{"compound": "Heusler Ru2TiSn", "space_group": "#225", "method": "PBEsol", "ν (Hill average)": 0.282, "longitudinal sound velocity vl (polycrystalline) [km s⁻¹]": 6.149, "aggregate shear-wave velocity VS [km s⁻¹]": 3.387, "Debye temperature (elastic) [K]": 455.1}
{"compound": "orthorhombic PdCo7Si4", "space_group": "#25", "method": "PET-OMat-S (machine-learned potential)", "lowest q = 0 optical phonon frequency ν_opt (minus sign if imaginary) [cm-1]": -122.8}
{"compound": "trigonal Ga2AlN3", "space_group": "#156", "system": "P3m1 order with 17% unlike pairs", "measured": "Ga2AlN3 (alloy, P63mc): band gap 4.09 eV (film, photoluminescence peak)", "method": "TPSS", "calculated minimum direct band gap [eV]": 2.313}
{"compound": "TiCoGe2", "space_group": "Pmn21", "method": "PET-OMat-S (machine-learned potential)", "E_f [eV/atom]": -0.3}
{"compound": "rhombohedral ZnMn3O7", "space_group": "#148", "system": "+2% biaxial strain in the (0001) plane", "method": "PBEsol", "out-of-plane strain normal to (0001) [%]": -2.051}
{"compound": "corundum-type In2O3", "space_group": "R-3c", "measured": "formation enthalpy -925.92 kJ/mol (α, 298 K)", "method": "RPBE+D3", "E_f [eV/atom]": -1.5}
{"compound": "orthorhombic MgSiO3", "space_group": "#62", "measured": "MgSiO3 (enstatite, Pbca): band gap 8.8 eV (300 K, normal-incidence specular reflectance)", "method": "HSE06@PBE", "calculated band gap [eV]": 7.4}
{"compound": "monoclinic Sn2GeSiO8", "space_group": "#10", "system": "+2.25% biaxial strain in the (001) plane", "method": "PBE", "calculated band gap [eV]": 0.9}